According to r²SCAN+rVV10, MgSbO<sub>4</sub>B [No. 62] has a net magnetic moment μ of 0.00 μ_B/atom.
According to a symmetry test for piezoelectricity, CuHoS<sub>2</sub> [No. 62] has an absolute value of the piezoelectric charge constant d<sub>33</sub> along the c axis of 0.0 pC/N, a maximum thickness-extensional electromechanical coupling k_t² of 0.0 %, a piezoelectric charge coefficient d<sub>33</sub> along the direction of its maximum of 0.0 pC/N, a highest longitudinal piezoelectric stress constant of 0.00 C/m2, a highest e<sub>31</sub>,f of a substrate-clamped film of 0.00 C/m2 and a maximum piezoelectric voltage constant g<sub>33</sub> of 0 mV m/N.
At the r2SCAN level, UNa<sub>4</sub>O<sub>5</sub> [No. 87] shows a mean atomic volume of 13.0 Å³ per atom.
At the r²SCAN, for one domain at 0 K level, KGe<sub>3</sub>NbO<sub>9</sub> [No. 188] shows an absolute value of the piezoelectric charge constant d<sub>33</sub> along the c axis of 0.0 pC/N.
At the anisotropic Eliashberg theory in PBEsol level, CdAgPd<sub>2</sub> [No. 139] shows an anisotropic Eliashberg T<sub>c</sub> of 0.0 K.
At the r2SCAN level, boron oxide-I shows an ε<sub>∞</sub> of 2.69, a wavenumber of the softest optical phonon of 124 1/cm, a top of the phonon spectrum at Γ with the LO–TO correction applied of 1588 1/cm and a wavenumber span over which the real part of the dielectric function ε<sub>1</sub> is negative, within 770 to 1250 cm⁻¹ of 0 1/cm.
At the HSE06 level, AlSb [F-43m] shows a calculated direct gap E<sub>g</sub>^dir of 2.31 eV. In experiments on it, the smallest direct gap is 2.3 eV (zincblende, 0 K, at zone centre).
According to r²SCAN+rVV10, lithium hydrosulfide [No. 40] has a mean atomic volume of 15.4 Å³ per atom. Experimentally, LiSH (Ama2) has a volume of 15.90 Å³/atom (diffraction).